First-principles data

monoclinic Se10 Ta4 W1 [Cm] by rVV10 -> formation energy -0.7 eV/atom
Co2Al5 [P63/mmc] by GGA-PBEsol -> formation energy -0.5 eV/atom [lab value: formation enthalpy = -290 kJ/mol (experimental value quoted from de Boer et al.)]
monoclinic In2 La2 Pd1 [C2/m] by GGA-PBEsol -> formation energy -0.6 eV/atom
tetragonal Ca1 Ge1 Ta1 [P4/nmm] by AM05 (remark: doubtful: it includes the strain energy of another functional's geometry) -> formation energy -0.4 eV/atom
monoclinic As1 S1 Sb2 Te1 [C2/m] by PET-OMat-S (machine-learned potential) (remark: doubtful: it includes the strain energy of another functional's geometry) -> formation energy -0.1 eV/atom
monoclinic O1 Se4 Te1 [C2] by r2SCAN+rVV10 -> formation energy -0.1 eV/atom
tetragonal B2 Ba1 Rh2 [I4/mmm] by HSE (remark: doubtful: it includes the strain energy of another functional's geometry) -> formation energy -0.6 eV/atom
Sc4Cu3Ag3 [Amm2] by GGA-PBEsol -> formation energy -0.2 eV/atom